bismuth scandium oxide (BiScO$_3$) in P4mm, #99
functional: MACE-MPA-0 (machine-learned potential)
atomic volume: 15.3 A^3/atom
experiment: BiScO3 (C2): volume = 13.73 Å³/atom (diffraction)

HfWO5 in Pm
functional: GGA-PBE
atomic volume: 14.0 A^3/atom

K2TiMoO6 (potassium titanium molybdenum oxide) in Amm2, #38
functional: SevenNet-0 (machine-learned potential)
atomic volume: 13.4 A^3/atom

ordered NiSi$_{0.25}$Ge$_{0.75}$ in Cm, #8, -0.8% axial strain in the [100] direction
functional: GGA-PBEsol
atomic volume: 12.8 A^3/atom

antiperovskite Ca$_3$SnO, (001)-plane biaxial strain: +0.75%
functional: GGA-PBE
atomic volume: 22.9 A^3/atom
experiment: unstrained Ca3SnO (Pm-3m): volume = 22.59 Å³/atom (diffraction)

LiCrS$_2$ in P$\bar{3}$m1, #164
functional: GGA-PBE
remark: not the ground state
atomic volume: 15.9 A^3/atom
experiment: volume = 15.57 Å³/atom (diffraction)

ordered Cd$_{0.5}$Zn$_{0.5}$S$_{0.5}$Se$_{0.5}$ in P3m1, #156
functional: vdW-DF
atomic volume: 25.8 A^3/atom

Pb$_2$SbI in P4/mmm, #123
functional: GGA-PBE
atomic volume: 36.2 A^3/atom

PbAs$_2$O$_6$ in P$\bar{3}$1m, #162, pressurized to 10 GPa
functional: GGA-PBE
atomic volume: 12.3 A^3/atom

Cu$_3$NbP$_2$Cl$_2$ in Fmm2, #42, pressurized to 3 GPa
functional: PET-OMAD-S (machine-learned potential)
atomic volume: 17.9 A^3/atom

InGa$_2$N$_3$ in P3m1, #156
functional: PBEsol+D3(BJ)
atomic volume: 12.8 A^3/atom

Nb$_4$WC$_5$ in R$\bar{3}$m, #166
functional: GGA-PBE
atomic volume: 11.1 A^3/atom

rock-salt GeSe in Fm-3m
functional: DFT-LDA
atomic volume: 21.0 A^3/atom
experiment: GeSe (Pnma): volume = 22.57 Å³/atom (diffraction)

Ag$_3$CuIn$_2$Sn$_2$ in Pm, #6, (100)-plane biaxial strain: +1.6%
functional: PET-OMat-S (machine-learned potential)
atomic volume: 21.8 A^3/atom

MgS in F-43m
functional: CHGNet 0.3.0 (machine-learned potential)
atomic volume: 23.1 A^3/atom
experiment: MgS (Fm-3m): volume = 17.61 Å³/atom (diffraction)

GeC in R-3m
functional: GGA-PBE
atomic volume: 12.6 A^3/atom